Simulation summary

We ran r²SCAN on MnInBi2 (space group I-42d) and found that its highest magnetic moment on any atom is 4.19 μ_B, its magnetisation μ0M is 0.33 T, its magnitude of the spin polarization at the Fermi level is 100 % and its ferromagnetic stabilization energy relative to the lowest competing magnetic order is 108 meV per magnetic atom.
When La2CuFeO6 (space group P21/c, #14) is calculated with r2SCAN+U, the highest magnetic moment on any atom is 3.76 μ_B, the magnetisation μ0M is 0.30 T and the ferromagnetic stabilization energy relative to the lowest competing magnetic order is 120 meV per magnetic atom.
When CrNb2Se4 (space group C2/m, #12) is calculated with GGA-PBE, the highest magnetic moment on any atom is 3.00 μ_B, the magnetisation μ0M is 0.00 T, the magnitude of the spin polarization at the Fermi level is 0.0 % and the ferromagnetic stabilization energy relative to the lowest competing magnetic order is -11 meV per magnetic atom.
We ran GGA-PBE on ScHfFe3Ir (space group P63mc, #186) and found that its highest magnetic moment on any atom is 1.62 μ_B, its magnetisation μ0M is 0.00 T, its magnitude of the spin polarization at the Fermi level is 0.0 % and its ferromagnetic stabilization energy relative to the lowest competing magnetic order is -38 meV per magnetic atom.
When Na2Mn5Cl12 (space group Pm, #6) is calculated with r2SCAN+U+rVV10 (remark: the magnetic order is undecided), the highest magnetic moment on any atom is 4.51 μ_B, the magnetisation μ0M is 0.62 T and the ferromagnetic stabilization energy relative to the lowest competing magnetic order is 0.0 meV per magnetic atom.
We ran r²SCAN on wurtzite manganese monoxide (space group P63mc, #186) and found that its highest magnetic moment on any atom is 3.88 μ_B, its magnetisation μ0M is 0.00 T and its ferromagnetic stabilization energy relative to the lowest competing magnetic order is -225 meV per magnetic atom. In the lab, MnO (Fm-3m) shows an ordered moment of 4.8 μB (for Mn).
When D019 Co3Pt (space group P63/mmc, #194) is calculated with GGA-PBEsol, the highest magnetic moment on any atom is 1.78 μ_B, the magnetisation μ0M is 1.38 T, the magnitude of the spin polarization at the Fermi level is 54 % and the ferromagnetic stabilization energy relative to the lowest competing magnetic order is 80 meV per magnetic atom. When it is measured, the saturation magnetisation is 1.382 T (hexagonal).
We ran r2SCAN+U+rVV10 on MnBrCl (space group Pmn21, #31) and found that its highest magnetic moment on any atom is 4.49 μ_B, its magnetisation μ0M is 0.00 T and its ferromagnetic stabilization energy relative to the lowest competing magnetic order is -29.5 meV per magnetic atom.
We ran r2SCAN+U on FePdF6 (space group P-1) and found that its highest magnetic moment on any atom is 3.99 μ_B, its magnetisation μ0M is 0.46 T and its ferromagnetic stabilization energy relative to the lowest competing magnetic order is 3 meV per magnetic atom.
When CrFeCoGe (space group I-4m2, #119) is calculated with r²SCAN, the highest magnetic moment on any atom is 2.24 μ_B, the magnetisation μ0M is 0.00 T, the magnitude of the spin polarization at the Fermi level is 0.0 % and the ferromagnetic stabilization energy relative to the lowest competing magnetic order is -20 meV per magnetic atom. Experimentally, CrFeCoGe (F-43m) has a saturation moment per atom of 0.7625 μB (polycrystal, 1.8 K, VSM).
We ran r2SCAN+U on LiMn15O32 (space group Fmmm, #69) (remark: the magnetic order is undecided) and found that its highest magnetic moment on any atom is 2.54 μ_B, its magnetisation μ0M is 0.31 T, its magnitude of the spin polarization at the Fermi level is 87 % and its ferromagnetic stabilization energy relative to the lowest competing magnetic order is -12 meV per magnetic atom.
We ran r²SCAN on barium chromate(V) (space group R-3m, #166) (remark: the magnetic order is undecided) and found that its highest magnetic moment on any atom is 0.74 μ_B, its magnetisation μ0M is 0.11 T, its magnitude of the spin polarization at the Fermi level is 100 % and its ferromagnetic stabilization energy relative to the lowest competing magnetic order is 0.0 meV per magnetic atom.
We ran r²SCAN on Fe8NiRh (space group P1, #1) and found that its highest magnetic moment on any atom is 2.96 μ_B, its magnetisation μ0M is 2.34 T, its magnitude of the spin polarization at the Fermi level is 49 % and its ferromagnetic stabilization energy relative to the lowest competing magnetic order is 128 meV per magnetic atom.
When U2GeO2 (space group P-3m1, #164) is calculated with r²SCAN, the highest magnetic moment on any atom is 1.90 μ_B, the magnetisation μ0M is 0.00 T, the magnitude of the spin polarization at the Fermi level is 0.0 % and the ferromagnetic stabilization energy relative to the lowest competing magnetic order is -6 meV per magnetic atom.
We ran HSE on CuCoF6 (space group R-3) and found that its highest magnetic moment on any atom is 1.29 μ_B, its magnetisation μ0M is 0.27 T and its ferromagnetic stabilization energy relative to the lowest competing magnetic order is 49 meV per magnetic atom.
When Cs2CoO3 (space group C2/m, #12) is calculated with r²SCAN, the highest magnetic moment on any atom is 2.72 μ_B, the magnetisation μ0M is 0.00 T and the ferromagnetic stabilization energy relative to the lowest competing magnetic order is -145 meV per magnetic atom.
When BaFeO3 (space group I4/mcm) is calculated with r2SCAN+U, the highest magnetic moment on any atom is 3.52 μ_B, the magnetisation μ0M is 0.75 T, the magnitude of the spin polarization at the Fermi level is 66 % and the ferromagnetic stabilization energy relative to the lowest competing magnetic order is 29 meV per magnetic atom. Experiment gives BaFeO3 (cubic perovskite, Pm-3m) a saturation moment per atom of 0.7 μB (powder, in a saturating field, magnetisation).
We ran r²SCAN on ThMnCuGe2 (space group P42/mmc) and found that its highest magnetic moment on any atom is 3.48 μ_B, its magnetisation μ0M is 0.43 T, its magnitude of the spin polarization at the Fermi level is 32 % and its ferromagnetic stabilization energy relative to the lowest competing magnetic order is 58 meV per magnetic atom.
When AgCoMn2Se4 (space group I-4, #82) is calculated with r²SCAN, the highest magnetic moment on any atom is 4.15 μ_B, the magnetisation μ0M is 0.37 T, the magnitude of the spin polarization at the Fermi level is 100 % and the ferromagnetic stabilization energy relative to the lowest competing magnetic order is -94 meV per magnetic atom.
When KCrSe2 (space group I-42d, #122) is calculated with r²SCAN, the highest magnetic moment on any atom is 2.95 μ_B, the magnetisation μ0M is 0.31 T, the magnitude of the spin polarization at the Fermi level is 100 % and the ferromagnetic stabilization energy relative to the lowest competing magnetic order is 70 meV per magnetic atom. In experiments on KCrSe2 (R-3m), the saturation moment per atom is 0.6825 μB (in a saturating field, 2 K, vibrating-sample magnetometry).
We ran PBE+U on Fe2OF4 (space group P2/m, #10) and found that its highest magnetic moment on any atom is 3.85 μ_B, its magnetisation μ0M is 0.00 T and its ferromagnetic stabilization energy relative to the lowest competing magnetic order is -250 meV per magnetic atom.
We ran GGA-PBE on CsEuCl3 (space group Pnma) and found that its highest magnetic moment on any atom is 6.84 μ_B, its magnetisation μ0M is 0.45 T and its ferromagnetic stabilization energy relative to the lowest competing magnetic order is 1 meV per magnetic atom.
When Sr5Co2Fe2O11 (space group Aea2, #41) is calculated with r2SCAN+U, the highest magnetic moment on any atom is 3.73 μ_B.
We ran r2SCAN+U on CrVF4 (space group P21/c, #14) and found that its highest magnetic moment on any atom is 3.11 μ_B, its magnetisation μ0M is 1.08 T and its ferromagnetic stabilization energy relative to the lowest competing magnetic order is 2 meV per magnetic atom.
When GdPt4Cd2 (space group I4/mmm, #139) is calculated with r²SCAN, the highest magnetic moment on any atom is 7.02 μ_B, the magnetisation μ0M is 0.64 T, the magnitude of the spin polarization at the Fermi level is 2 % and the ferromagnetic stabilization energy relative to the lowest competing magnetic order is 3 meV per magnetic atom.
When ZnFeO2 (space group C2/m) is calculated with r2SCAN+U, the highest magnetic moment on any atom is 3.40 μ_B, the magnetisation μ0M is 0.00 T and the ferromagnetic stabilization energy relative to the lowest competing magnetic order is -11.3 meV per magnetic atom.
When RaNiMn2O6 (space group Cm, #8) is calculated with r²SCAN (remark: the magnetic order is undecided), the highest magnetic moment on any atom is 2.54 μ_B, the magnetisation μ0M is 0.34 T and the ferromagnetic stabilization energy relative to the lowest competing magnetic order is -29 meV per magnetic atom.
When MnFeO2 (space group Pmc21) is calculated with r2SCAN+U, the highest magnetic moment on any atom is 4.01 μ_B, the magnetisation μ0M is 0.23 T and the ferromagnetic stabilization energy relative to the lowest competing magnetic order is -118 meV per magnetic atom.
When CsVCl3 (space group P63/mmc) is calculated with r²SCAN, the highest magnetic moment on any atom is 2.39 μ_B and the magnetisation μ0M is 0.00 T. Experimentally, CsVCl3 (P63/mmc) has an ordered moment of 1.97 μB (for V, extrapolated to 0 K, by neutron scattering).
We ran r2SCAN+U on Yb3VO5 (space group P4/ncc, #130) and found that its highest magnetic moment on any atom is 1.43 μ_B, its magnetisation μ0M is 0.09 T, its magnitude of the spin polarization at the Fermi level is 100 % and its ferromagnetic stabilization energy relative to the lowest competing magnetic order is 11 meV per magnetic atom.
We ran r²SCAN on Gd4O4Se3 (space group Amm2, #38) and found that its highest magnetic moment on any atom is 6.86 μ_B, its magnetisation μ0M is 0.00 T and its ferromagnetic stabilization energy relative to the lowest competing magnetic order is -6 meV per magnetic atom.
We ran r2SCAN+rVV10 on Cs2CrI4 (space group P4/mmm, #123) and found that its highest magnetic moment on any atom is 3.69 μ_B, its magnetisation μ0M is 0.00 T and its ferromagnetic stabilization energy relative to the lowest competing magnetic order is -6 meV per magnetic atom.